Hf4AgSnN2 (space group P-6m2)
functional: PET-OMat-S (machine-learned potential)
remark: without LO-TO splitting
top zone-centre optical mode: 507 1/cm

3C-AlN, uniaxial ε_[001] = +4.5%, ε⊥ = 0
functional: r2SCAN
⟨dNN⟩: 1.920 angstrom
shortest center-to-vertex distance in the Al coordination polyhedron: 1.920 angstrom
longest Al bond length in the first coordination shell: 1.920 angstrom

AgNCO (space group P2_1/m), [100] axis strained uniaxially by -1.5%
functional: r²SCAN+D3(BJ)
strain energy Es: 0.286 meV per atom
axial stress under uniaxial loading (tensile positive): -0.428 GPa

Zn3S2Se (space group I-4m2)
functional: r²SCAN0
calculated direct gap Eg,dir: 3.954 eV

NbWRu6Si4 (space group I4/mmm)
functional: r2SCAN
calculated bandgap energy: 0.00 eV

V5RuGe2 (space group P-4m2)
functional: r2SCAN
calculated bandgap energy: 0.00 eV

AgCu2VSe4 (space group P-42m)
functional: r2SCAN
lowest zone-centre optic mode frequency (negative when imaginary): 53.47 1/cm
average lattice thermal conductivity at room temperature: 3.558 W/m-K
lattice thermal conductivity perpendicular to the c axis at room temperature: 4.021 W/m-K
κph ∥ c at room temperature: 2.630 W/m-K
κl,avg (300 K, no isotope scattering): 3.584 W/m-K

Sr4SSe3 (space group Pmmm)
functional: r²SCAN+SOC
average volume per atom: 30.0 Å3/atom

Al3PO7 (space group R3m)
functional: r2SCAN
E_f: -3.05 eV per atom

Pb4Hg2Se2TeS3 (space group C2)
functional: PBEsol
average volume per atom: 27.2 Å3/atom

InAl6N7 (space group R3m)
functional: PBEsol
remark: without LO-TO splitting
top zone-centre optical mode: 857 1/cm

Ba2AuP (space group Fm-3m), (111) in-plane biaxial strain of +1.5%, no out-of-plane cell relaxation
functional: HSE06
calculated direct gap Eg,dir: 1.320 eV

zinc-blende InSb (space group F-43m)
functional: r2SCAN
remark: doubtful: the gap is so narrow that the bands may be crossed or inverted
calculated bandgap energy: 0.02 eV
measured: band gap = 0.18 eV (zincblende, 298 K)

W2AlC (space group P63/mmc)
functional: PET-MAD-S 1.6 (machine-learned potential)
average volume per atom: 13.2 Å3/atom

CdTa2O6 (space group C2/m)
functional: vdW-DF2
average volume per atom: 14.4 Å3/atom

NaGaIn2Br6 (space group R-3), at the lattice parameters of NaGaIn2Cl6
functional: HSE06
calculated direct gap Eg,dir: 3.068 eV

AlAsO4 (space group P2_1), at the lattice parameters of AlPO4
functional: PBEsol
lowest zone-centre optic mode frequency (negative when imaginary): -25.35 1/cm

Cs5RbCl2Br4 (space group C2/m)
functional: vdW-DF2
E_f: -2.14 eV per atom

Sr6SeSTe4 (space group C2/m)
functional: HSE06
calculated direct gap Eg,dir: 2.649 eV

PdInAu2Sn2 (space group R3m)
functional: r2SCAN
density of states within about 0.2 eV of the Fermi energy: 0.374 states/eV per atom
isotropically averaged Drude plasma energy: 6.416 eV
basal-plane Drude plasma energy ħω_p: 6.588 eV
c-axis Drude plasma frequency: 6.057 eV
product of resistivity and electron mean free path, averaged over directions: 11.76 10⁻¹⁶ Ω m²
basal-plane ρλ: 11.09 10⁻¹⁶ Ω m²

ScRu2Ga (space group Fm-3m)
functional: r2SCAN
density of states within about 0.2 eV of the Fermi energy: 1.086 states/eV per atom
Fermi velocity averaged over the Fermi surface: 3.594 10⁵ m/s
isotropically averaged Drude plasma energy: 5.523 eV
product of resistivity and electron mean free path, averaged over directions: 6.619 10⁻¹⁶ Ω m²

Na2AgTlBr3Cl3 (space group P1)
functional: r2SCAN
average volume per atom: 27.4 Å3/atom

SrGaP (space group P3m1)
functional: PBEsol
polycrystalline shear modulus in the Voigt-Reuss-Hill approximation: 29.65 GPa
Hill Young's modulus EH: 74.09 GPa
second-order elastic constant C11: 96.71 GPa
second-order elastic constant C12: 28.00 GPa
second-order elastic constant C13: 34.59 GPa
second-order elastic constant C33: 62.56 GPa

NiCrF6 (space group R-3)
functional: PBEsol
remark: without LO-TO splitting
top zone-centre optical mode: 561 1/cm

La6MnZnN2 (space group I4/mmm), +1.2% biaxial strain parallel to (110)
functional: HSE06
calculated bandgap energy: 0.00 eV

InS (space group Fm-3m)
functional: PET-OMat-S (machine-learned potential)
remark: doubtful: it includes the strain energy of another functional's geometry
E_f: -0.40 eV per atom
measured: InS (Pnnm): formation enthalpy = -138.1 kJ/mol (298.15 K)

CdBe4S2Se3 (space group Imm2)
functional: PBEsol
average volume per atom: 17.6 Å3/atom

GaS (space group R3m), +1.5% biaxial strain parallel to (0001)
functional: PET-OMat-S+D3(BJ) (machine-learned potential)
average volume per atom: 21.9 Å3/atom
measured: unstrained GaS (P63/mmc): volume = 21.57 Å³/atom (diffraction)

Ir4Ga3Si (space group P4/mmm)
functional: PET-OMat-S (machine-learned potential)
E_f: -0.40 eV per atom

LiBSiS4 (space group I-4)
functional: LAK
remark: doubtful: it includes the strain energy of another functional's geometry
E_f: -0.89 eV per atom

MgZn2Se3 (space group P-4m2)
functional: BEEF-vdW
average volume per atom: 25.1 Å3/atom

MgLa2SiO6 (space group C2/m)
functional: PBEsol
bulk modulus K: 176 GPa